* Li11TiAs5 (Cm): r2SCAN ρ_calc 2.91 g/cm³, energy relative to competing phases 12 meV per atom, E_coh per atom 2.97 eV/atom
* Au₂HgGa₂ (P6₃/mmc): r2SCAN, with independent particles Im(ñ) of the film at 193 nm 1.47, index of refraction of the film at 193 nm 0.91, thickness for OD 3 at 193 nm 77 nm
* Ag₂MgSiTe₄ (I-4), temperature: 300: r2SCAN lattice thermal conductivity along the most conductive direction at room temperature (r2SCAN) 1.00 W m⁻¹ K⁻¹, average LTC at room temperature excluding isotope scattering, from r2SCAN Boltzmann transport calculations 1.01 W m⁻¹ K⁻¹, four-phonon contribution to the total scattering rate of heat-carrying phonons at room temperature (BTE, r2SCAN) 23.9 %, phonon MFP at 50% of cumulative κL at room temperature from the Boltzmann transport equation with r2SCAN 55.7 nm, κ_lat along the a axis at room temperature from the phonon Boltzmann equation in r2SCAN 0.99 W m⁻¹ K⁻¹, BTE-calculated b-direction phonon thermal conductivity κph at room temperature in r2SCAN 0.99 W m⁻¹ K⁻¹
* Sc4PSe3 (Cmmm): r2SCAN formation energy per atom -1.8 eV/atom
* In₃CrO₆ (Ia-3), gap: own, wavelength: 589, thickness: 500: r2SCAN+U with independent particles and r2SCAN+U's gap, at 589 nm n at 589 nm (for ħω < direct Eg) 2.227, birefringence Δn at 589 nm for a photon energy below the direct gap 0.000
* HfSiAs (P4/nmm): r2SCAN volume 18 Å^3/atom
* Tb₃P₂S (Immm): r2SCAN with the coupling to phonons Sommerfeld constant from r2SCAN with any spin-orbit coupling correction included 3.99 mJ/(mol K²)
* Ca2Ga2SiO6(OH)2 (I-42m): r2SCAN ρ_calc 3.53 g/cm³, energy relative to competing phases -1 meV per atom, E_coh per atom 5.28 eV/atom
* Ca₂MnTiO₅ (Ima2): r2SCAN+U, by a search for non-collinear orders M_tot (noncollinear) 0.00 μB per formula unit
* ordered Hg₀.₅Zn₀.₅S (11-20) (R3m): r2SCAN ionization potential (IP) 5.9 eV
* beta-gallium oxide hydroxide: HSE06 calculated minimum vertical gap between the valence and conduction bands 5.20 eV, ρ_calc 5.39 g/cm³, energy relative to competing phases 20 meV per atom; vs experiment: GaO(OH) (Pnma): band gap 4.9 eV (nanostructure, UV-vis absorption); GaO(OH) (orthorhombic, Pnma): density 5.23 g/cm³ (298 K)
* InGeSe (R-3m): HSE06 calculated minimum vertical gap between the valence and conduction bands 0.75 eV, calculated Eg (with SOC) 0.72 eV
* Zr₄Rh₂N (Fd-3m): r2SCAN ρ_calc 8.16 g/cm³, energy relative to competing phases -4 meV per atom, E_coh per atom 6.60 eV/atom, electronic density of states at the Fermi level N(EF) 0.88 per eV per atom
* Sr3Ru2O7 (I4/mmm): r2SCAN modulus of rigidity 81 GPa, Young's modulus E 206 GPa
* SnSe₃ (P2₁/m): r2SCAN+rVV10, from the Fermi surface directionally averaged Drude plasma energy 1.33 eV
* Nb₂CS MAX phase (P6₃/mmc): PBEsol logarithmically averaged phonon energy ħω_log 23.3 meV, London penetration depth λL in the clean limit 49 nm, ξ0 (clean limit) 96 nm, superconducting gap variation over the Fermi surface 32 %, electron–phonon coupling constant times mean square phonon energy 671 meV²